DFT results

Calculations on Au4Ti5N4 (R-3m) with r2SCAN yield a theoretical band gap of 0.00 eV.

Calculations on Na$_3$MnS$_4$ (No. 114) with r2SCAN yield a theoretical band gap of 0.96 eV.

Calculations on LuTaO$_4$ (lutetium orthotantalate) (No. 13) with HSE06 yield a theoretical band gap of 6.04 eV.

Calculations on RbAuF4 (C2/m) with DD-r²SCANH with spin-orbit coupling yield a theoretical band gap of 8.24 eV.

With r2SCAN, we obtain for LuMnZrF$_9$ (No. 156) a theoretical band gap of 3.16 eV.

Calculations on TaSeS (No. 160) with r²SCAN+rVV10 yield a theoretical band gap of 0.00 eV. Experiment gives TaSeS (phase not stated) a band gap of 0 eV (a metal, no gap).

With HSE06, we obtain for BiSeI (bismuth selenide iodide) (No. 62) a theoretical band gap of 2.16 eV. When BiSeI (Pnma) is measured, the band gap is 1.31 eV (single crystal, optical measurement).

Calculations on BiBO$_3$ (bismuth orthoborate) (No. 167) with HSE06 yield a theoretical band gap of 3.70 eV.

Calculations on Na$_2$Li$_2$BaTe$_3$ (No. 99) with HSE06 yield a theoretical band gap of 2.39 eV.

Calculations on RbLiSi$_2$O$_5$ (No. 29) with DD-r²SCANH with spin-orbit coupling yield a theoretical band gap of 9.14 eV.

With HSE06, we obtain for AlThF$_7$ (No. 4) a theoretical band gap of 9.38 eV.

With an optimally tuned hybrid with spin-orbit coupling, we obtain for ordered ZnSn$_{0.5}$Ge$_{0.5}$N$_2$ (No. 121) a theoretical band gap of 1.82 eV.

Calculations on Bi2CdSe4 (C2/m) with G0W0 with spin-orbit coupling yield a theoretical band gap of 1.20 eV.

With r2SCAN, we obtain for Lu$_2$MgGe$_2$ (No. 127) a theoretical band gap of 0.00 eV.

With r2SCAN, we obtain for LiAl(PO4)(OH) (P-1) a theoretical band gap of 6.75 eV.

Calculations on KVSe$_2$ (No. 166) with r2SCAN yield a theoretical band gap of 0.25 eV.

With DD-r²SCANH, we obtain for MgBeSi2N4 (Pmn21) a theoretical band gap of 6.94 eV.

Calculations on ZrMnSb (F-43m) with PBE yield a theoretical band gap of 0.00 eV.

With HSE06, we obtain for CuCrS$_2$ (copper chromium disulfide) (No. 160) a theoretical band gap of 1.53 eV. In experiments on CuCrS2 (R3m), the band gap is 0.83 eV (nanostructure, UV-vis-NIR absorption).

Calculations on ThSb$_2$ (thorium diantimonide) (No. 129) with r2SCAN yield a theoretical band gap of 0.00 eV.

Calculations on monoclinic BiKF4 (P21) with PBE0 yield a theoretical band gap of 7.25 eV.

With r²SCAN+U, we obtain for cubic Cr4Mn3CeO12 (Im-3) a theoretical band gap of 0.53 eV.

With r²SCAN+U, we obtain for NaGdTiO$_4$ (No. 62) a theoretical band gap of 4.68 eV.

With HSE06, we obtain for Na$_2$PtBi (No. 216) a theoretical band gap of 0.00 eV.